DFT results

Compound	Space group	expt.	Method	Remark	Result
sodium copper manganese oxide NaCuMnO4	C2/m	-	r2SCAN+U	the magnetic order is undecided	highest magnetic moment on any atom 2.61 μ_B; magnetisation μ0M 0.15 T; ferromagnetic stabilization energy relative to the lowest competing magnetic order -29 meV per magnetic atom
manganese ruthenium silicide MnRu4Si3	Im-3m	-	DFT (PBE)	-	highest magnetic moment on any atom 2.84 μ_B; magnetisation μ0M 0.34 T; absolute value of the spin polarization at EF 100 %; ferromagnetic stabilization energy relative to the lowest competing magnetic order 34 meV per magnetic atom
rubidium iron titanium oxide RbFeTiO4	P321	-	r2SCAN+U	-	highest magnetic moment on any atom 3.66 μ_B; magnetisation μ0M 0.00 T; ferromagnetic stabilization energy relative to the lowest competing magnetic order -284.1 meV per magnetic atom
rubidium europium oxide RbEuO2	R-3m	-	DFT (PBE)	-	highest magnetic moment on any atom 6.04 μ_B; magnetisation μ0M 0.95 T; absolute value of the spin polarization at EF 100 %; ferromagnetic stabilization energy relative to the lowest competing magnetic order 1 meV per magnetic atom
calcium lutetium ruthenium oxide Ca2LuRuO6	P21/c	-	DFT (r2SCAN)	-	highest magnetic moment on any atom 1.59 μ_B; magnetisation μ0M 0.00 T; ferromagnetic stabilization energy relative to the lowest competing magnetic order -27 meV per magnetic atom
AcCrHO2	P42/mnm	-	r2SCAN+rVV10	-	highest magnetic moment on any atom 2.70 μ_B; magnetisation μ0M 0.00 T; ferromagnetic stabilization energy relative to the lowest competing magnetic order -139 meV per magnetic atom
Fe2O3	C2	Fe2O3 (hematite, R-3c): ordered moment 4.9 μB (for Fe, bulk); Fe2O3 (γ (maghemite)): saturation magnetisation 0.503 T (0 K)	r2SCAN+U	-	highest magnetic moment on any atom 3.91 μ_B; magnetisation μ0M 0.53 T; ferromagnetic stabilization energy relative to the lowest competing magnetic order -241.1 meV per magnetic atom
nickel rhodium oxide NiRhO4	P2/m	-	DFT (r2SCAN)	-	highest magnetic moment on any atom 0.51 μ_B; magnetisation μ0M 0.00 T; absolute value of the spin polarization at EF 0.0 %; ferromagnetic stabilization energy relative to the lowest competing magnetic order -13 meV per magnetic atom
niobium manganese silicide Nb6Mn16Si7	Fm-3m	-	DFT (r2SCAN)	-	highest magnetic moment on any atom 2.84 μ_B; magnetisation μ0M 0.14 T; absolute value of the spin polarization at EF 20 %; ferromagnetic stabilization energy relative to the lowest competing magnetic order -20 meV per magnetic atom
SrRuSiO5	C2/c	-	DFT (r2SCAN)	-	highest magnetic moment on any atom 0.80 μ_B; magnetisation μ0M 0.00 T; ferromagnetic stabilization energy relative to the lowest competing magnetic order -158.8 meV per magnetic atom
copper magnesium oxide CuMg9O10	P-3m1	-	DFT (PBE)	-	highest magnetic moment on any atom 0.42 μ_B; magnetisation μ0M 0.06 T; absolute value of the spin polarization at EF 92 %; ferromagnetic stabilization energy relative to the lowest competing magnetic order 0.0 meV per magnetic atom
manganese bismuth antimonide Mn4Bi3Sb	P-6m2	-	DFT (r2SCAN)	-	highest magnetic moment on any atom 4.10 μ_B; magnetisation μ0M 0.96 T; absolute value of the spin polarization at EF 16 %; ferromagnetic stabilization energy relative to the lowest competing magnetic order 28 meV per magnetic atom
hafnium titanium telluride HfTiTe	C2/m	-	r2SCAN+rVV10	-	highest magnetic moment on any atom 0.99 μ_B; magnetisation μ0M 0.00 T; absolute value of the spin polarization at EF 0.0 %; ferromagnetic stabilization energy relative to the lowest competing magnetic order -19 meV per magnetic atom
silver manganese tin selenide Ag2MnSnSe4	Pmn21	-	DFT (PBE)	-	highest magnetic moment on any atom 4.05 μ_B; magnetisation μ0M 0.00 T; ferromagnetic stabilization energy relative to the lowest competing magnetic order -24 meV per magnetic atom
Cu2Cr5Se8	R-3m	-	r2SCAN+rVV10	-	highest magnetic moment on any atom 3.41 μ_B; magnetisation μ0M 0.65 T; absolute value of the spin polarization at EF 99 %; ferromagnetic stabilization energy relative to the lowest competing magnetic order 25.2 meV per magnetic atom
calcium chromium ruthenium oxide Ca2CrRuO6	P21/c	-	r2SCAN+rVV10	-	highest magnetic moment on any atom 2.15 μ_B; magnetisation μ0M 0.00 T; ferromagnetic stabilization energy relative to the lowest competing magnetic order -212 meV per magnetic atom
intermetallic Ba4Zn3Ga5	P-6m2	-	DFT (r2SCAN)	-	highest magnetic moment on any atom 0.05 μ_B; magnetisation μ0M 0.02 T; absolute value of the spin polarization at EF 38 %; ferromagnetic stabilization energy relative to the lowest competing magnetic order 5 meV per magnetic atom
lithium iron nickel phosphide Li2Fe3Ni9P7	P-6	-	DFT (PBEsol)	the magnetic order is undecided	highest magnetic moment on any atom 1.44 μ_B; magnetisation μ0M 0.00 T; absolute value of the spin polarization at EF 0.0 %; ferromagnetic stabilization energy relative to the lowest competing magnetic order -4 meV per magnetic atom
barium manganese antimonide BaMnSb2	I4/mmm	ordered moment 3.95 μB (for Mn, at 4 K, by neutron diffraction, on a single crystal)	DFT (PBE)	-	highest magnetic moment on any atom 3.78 μ_B; magnetisation μ0M 0.00 T; absolute value of the spin polarization at EF 0.0 %; ferromagnetic stabilization energy relative to the lowest competing magnetic order -366 meV per magnetic atom
Ba2Sr3Cl9	C2	-	r2SCAN+rVV10	-	highest magnetic moment on any atom 0.05 μ_B
HfMn	Pm-3m	-	DFT (r2SCAN)	-	highest magnetic moment on any atom 3.29 μ_B; magnetisation μ0M 0.78 T; absolute value of the spin polarization at EF 59 %; ferromagnetic stabilization energy relative to the lowest competing magnetic order 4 meV per magnetic atom
barium copper oxide BaCuO2	Pnma	-	DFT (PBEsol)	-	highest magnetic moment on any atom 0.49 μ_B; magnetisation μ0M 0.00 T; ferromagnetic stabilization energy relative to the lowest competing magnetic order -10 meV per magnetic atom
intermetallic Ti4Fe5Co7	P-43m	-	DFT (r2SCAN)	-	highest magnetic moment on any atom 3.11 μ_B; magnetisation μ0M 1.31 T; absolute value of the spin polarization at EF 60 %; ferromagnetic stabilization energy relative to the lowest competing magnetic order 904 meV per magnetic atom
lanthanum nickel scandium oxide La2NiScO6	P21/c	-	DFT (r2SCAN)	the magnetic order is undecided	highest magnetic moment on any atom 0.84 μ_B; magnetisation μ0M 0.00 T; ferromagnetic stabilization energy relative to the lowest competing magnetic order 0.0 meV per magnetic atom
Tl2TcCl6	Fm-3m	-	r2SCAN+rVV10	-	highest magnetic moment on any atom 2.02 μ_B; magnetisation μ0M 0.00 T; ferromagnetic stabilization energy relative to the lowest competing magnetic order -14 meV per magnetic atom
lanthanum manganese ruthenium oxide La2MnRuO6	P21/c	-	r2SCAN+U	-	highest magnetic moment on any atom 4.04 μ_B; magnetisation μ0M 0.27 T; ferromagnetic stabilization energy relative to the lowest competing magnetic order -83 meV per magnetic atom
intermetallic VCo	Pm-3m	-	DFT (r2SCAN)	-	highest magnetic moment on any atom 1.56 μ_B; magnetisation μ0M 0.95 T; absolute value of the spin polarization at EF 63 %; ferromagnetic stabilization energy relative to the lowest competing magnetic order 77.5 meV per magnetic atom
cesium uranium chloride Cs2UCl6	P-3m1	-	r2SCAN+rVV10	the magnetic order is undecided	highest magnetic moment on any atom 1.87 μ_B; magnetisation μ0M 0.08 T; ferromagnetic stabilization energy relative to the lowest competing magnetic order 0.0 meV per magnetic atom
Y2CrO4	I4/mmm	-	r2SCAN+U	-	highest magnetic moment on any atom 2.83 μ_B; magnetisation μ0M 0.00 T; ferromagnetic stabilization energy relative to the lowest competing magnetic order -128 meV per magnetic atom
NbSe2	P-3m1	-	r2SCAN+D4	-	highest magnetic moment on any atom 0.55 μ_B; magnetisation μ0M 0.15 T; absolute value of the spin polarization at EF 64 %; ferromagnetic stabilization energy relative to the lowest competing magnetic order 0.0 meV per magnetic atom
chromium molybdenum chloride CrMoCl6	Fdd2	-	DFT (PBE)	-	highest magnetic moment on any atom 2.78 μ_B; magnetisation μ0M 0.34 T; ferromagnetic stabilization energy relative to the lowest competing magnetic order 7 meV per magnetic atom
NaMnF4	I41md	NaMnF4 (P21/c): ordered moment 3.52 μB (for Mn, 4 K, neutron powder diffraction)	DFT (r2SCAN)	-	highest magnetic moment on any atom 3.22 μ_B; magnetisation μ0M 0.60 T; ferromagnetic stabilization energy relative to the lowest competing magnetic order 3 meV per magnetic atom